Calculated properties

DFT-LDA predicts that CoNiSnSi in P4mm has a V/N of 13 A^3/atom.
DFT-LDA gives ordered Sc0.25Ga0.75N in Pm a m_e* of 0.21 m_e.
DFT (PBE) predicts that TiTaSiGe in Pmm2 (-0.8% biaxial strain in the (010) plane) has a density of states within about 0.2 eV of the Fermi energy of 0.473 states/eV per atom.
DFT (PBE) gives CdSnO3 in R32 (at 5 GPa) a m_e* of 0.13 m_e.
r2SCAN meta-GGA gives TiTa2NbN4 in P2/m (at 3 GPa) a unit cell dimension a of 5.316 Å, a unit-cell parameter b of 3.075 Å, a lattice constant c of 5.362 Å, a theoretical density of 11.21 g/cm^3, an average nearest-neighbor distance ⟨d_NN⟩ of 2.163 Å and a minimum first-shell coordination distance d_min of Ta of 2.150 Å.
PET-OMat-S (machine-learned potential) gives Ta5C2N3 in R-3m a K_0 of 299 GPa.
PET-OMat-S (machine-learned potential) gives Li2Pd2PtSN8 in C2/m (+0.75% shear strain between [010] and [001]) a strain energy of 0.092 meV atom⁻¹ and a τ of 0.285 GPa.
r2SCAN+D3(BJ)-ATM gives LiNbS3 in R3c (remark: doubtful) a static ε_r of 55.
DFT-LDA predicts that Al2B3N4P in Cm has a calculated electronic band gap of 0.2 eV.
DFT (PBEsol) gives rutile TiO2 in P4_2/mnm (remark: doubtful) a m_e* of 0.84 m_e. As measured, TiO2 (anatase, I41/amd) has an electron mass of 1 m_e (single crystal).
DFT (PBEsol) gives VNbO4 in Cmmm (-0.5% biaxial strain in the (001) plane) a density of states within about 0.2 eV of the Fermi energy of 0.576 states/eV per atom, a spin polarisation near the Fermi level of 84.25 %, a largest local spin magnetic moment μ_spin of 1.495 Bohr magnetons, a strain energy of 0.740 meV atom⁻¹ and a mean in-plane stress σ_∥ (positive = tensile) of -1.881 GPa.
DFT (PBE) predicts that Ru2NiAl3 in Pmmm has a V/N of 13 A^3/atom.
DFT (PBEsol) gives NaSbS3 in R3c a unit cell dimension a of 6.761 Å, a lattice constant c of 17.06 Å, a theoretical density of 3.554 g/cm^3 and an average nearest-neighbor distance ⟨d_NN⟩ of 2.515 Å.
PW91 gives Sr2NbSnO6 in P4/mmm (remark: doubtful: it includes the strain energy of another functional's geometry) a formation energy per atom of -2.6 eV/atom.
GLLB-SC predicts that GaScAlInN4 in Cm has a calculated electronic band gap of 3.1 eV.
PET-OMAD-S (machine-learned potential) gives ZrNbNi2 in Pm (-2.4% uniaxial strain along [010]) a strain energy of 2.502 meV atom⁻¹ and a uniaxial normal stress (compression negative) of -2.238 GPa.
DFT (PBE) predicts that MnP-type NiSi (+1.6% biaxial strain in the (001) plane) has a density of states within about 0.2 eV of the Fermi energy of 0.269 states/eV per atom, a strain energy of 5.006 meV atom⁻¹ and a mean in-plane stress σ_∥ (positive = tensile) of 4.146 GPa.
DFT (PBE) gives HgMg3S3Se in P3m1 a formation energy per atom of -1.1 eV/atom.
DFT (PBE) predicts that cubic BSb has a V/N of 18 A^3/atom.
DFT-LDA predicts that CaF2-type PtGa2 has a density of states within about 0.2 eV of the Fermi energy of 0.373 states/eV per atom and an average Fermi velocity of 10.71 10⁵ m/s.
r2SCAN meta-GGA gives ThSbTe in P4/nmm (-2% biaxial strain in the (100) plane) a lattice constant c of 8.992 Å, a theoretical density of 8.982 g/cm^3, an average nearest-neighbor distance ⟨d_NN⟩ of 3.226 Å, a minimum first-shell coordination distance d_min of Te of 3.283 Å, a maximum first-shell bond length around tellurium of 3.288 Å and a strain along the (100) plane normal of 2.024 %.
DFT (PBEsol) predicts that a sheet of GeSe (-2% biaxial strain in its plane) (remark: without LO-TO splitting) has a highest Γ-point phonon frequency of 231 1/cm.
DFT (PBE) gives ordered Hf0.5Zr0.5O2 in Pmmn a maximum first-shell bond length around hafnium of 2.067 Å.
RPBE predicts that Hf3Zr4Sn in Pmm2 (remark: doubtful: it includes the strain energy of another functional's geometry) has a formation energy per atom of -0.1 eV/atom.
rVV10 gives RbKAl2F8 in Cmmm a m_e* of 0.50 m_e.
AM05 predicts that WC-type NbN (at 9 GPa) has a density of states within about 0.2 eV of the Fermi energy of 0.119 states/eV per atom, a ħω_p (directional average) of 1.765 eV, a ρ_0λ averaged over transport directions of 53.05 10⁻¹⁶ Ω m², a product of resistivity and electron mean free path in the ab plane of 48.36 10⁻¹⁶ Ω m² and a ρλ figure of merit for c-axis transport of 65.84 10⁻¹⁶ Ω m². When NbN (Fm-3m) is measured, the plasma energy is 8.89 eV (film, Drude-Lorentz fit to a published dielectric function).
DFT (PBEsol) predicts that Sn3N4 in I-43d has a G_H of 39.50 GPa, a Hill-averaged Young's modulus of 101.0 GPa, an elastic stiffness coefficient c11 of 96.98 GPa, an elastic stiffness coefficient c12 of 65.67 GPa and an elastic stiffness coefficient c44 of 72.03 GPa. In the lab, Sn3N4 (γ, spinel, Fd-3m) shows a shear modulus of 64 GPa (nanoindentation).
DFT (PBE) predicts that Sc2GaN3 in P-3m1 (on the lattice of Sc2AlN3) has a lowest zone-center optical phonon frequency (negative if imaginary) of 124.8 1/cm.
SCAN predicts that ordered Cd0.5Zn0.5O in P3m1 (-1.5% biaxial strain in the (0001) plane) has a strain energy of 3.372 meV atom⁻¹ and a mean in-plane stress σ_∥ (positive = tensile) of -2.487 GPa.
optB86b-vdW predicts that Pb2SbPO6 in Fm-3m has a calculated electronic band gap of 1.9 eV.
PBE+U gives Bi2Cr4O9 in Pbam a largest local spin magnetic moment μ_spin of 3.050 Bohr magnetons.
MACE-MPA-0 (machine-learned potential) gives Au2Cu3NiSn2 in Pm a formation energy per atom of 0.0 eV/atom.